DFT results

With r2SCAN, we obtain for W$_3$Nb [Cmcm] (using the Ta$_3$Nb cell parameters) a calculated bandgap energy of 0.00 eV.

Calculations on Cr$_4$MgGa [P4/nmm] with LDA+SOC (remark: not the ground state) yield a calculated bandgap energy of 0.00 eV.

With MVS, we obtain for C$_7$H$_8$O$_2$Te [P$\bar{1}$] (+1.5% uniaxial strain parallel to [010]) a calculated bandgap energy of 2.54 eV.

Calculations on Ga$_2$PAs [Cm] (+1% biaxial strain parallel to (010)) with HISS yield a calculated bandgap energy of 2.19 eV. When unstrained GaP0.5As0.5 (alloy, F-43m) is measured, the band gap is 2.05 eV.

With HSE06, we obtain for LaCoSn$_6$ [P4/mmm] (external pressure of 1.5 GPa) a calculated bandgap energy of 0.00 eV.

Calculations on Ru$_2$Ir$_9$Co [P4/mmm] with PBEsol+DMFT yield a calculated bandgap energy of 0.00 eV.

Calculations on NbMo$_2$O$_6$ [P4$_2$/mnm] with mBEEF yield a calculated bandgap energy of 0.00 eV.

With r2SCANh, we obtain for Li$_2$C$_2$N$_2$SeS [P1] (ordered P1 structure with 67% unlike-atom pairs) a calculated bandgap energy of 5.31 eV.

Calculations on CaNi2AlAs [I-4m2] with r2SCAN yield a calculated bandgap energy of 0.00 eV.

Calculations on CsRbPdSe2 [Imm2] with HSE06 yield a calculated bandgap energy of 1.82 eV.

With PBEsol, we obtain for RbZn$_2$I$_5$ [C2] a calculated bandgap energy of 2.97 eV.

With HSE06, we obtain for H4MnAs3NS6 [R3] (+1.5% biaxial strain in the (0001) plane) a calculated bandgap energy of 3.04 eV. In experiments on unstrained H4MnAs3NS6 (R3), the band gap is 2.08 eV (optical absorption edge).

Calculations on AgAlS$_2$ [P3m1] (+4.5% shear, axes [1$\bar{1}$00] and [0001]) with HSE06 yield a calculated bandgap energy of 2.83 eV. Experiment gives unstrained AgAlS2 (I-42d) a band gap of 3.19 eV (single crystal, 300 K, thermoreflectance).

Calculations on Cs$_2$AlInC$_4$O$_{12}$ [P$\bar{1}$] with evGW0@r2SCAN yield a calculated bandgap energy of 7.30 eV.

Calculations on Y$_3$Ir$_3$Sn [Cmcm] with HSE06 yield a calculated bandgap energy of 0.00 eV.

Calculations on GeSb2Te4 [R3m] (+2.4% uniaxial strain along [11-20], other dimensions held) with HSE06 yield a calculated bandgap energy of 0.35 eV.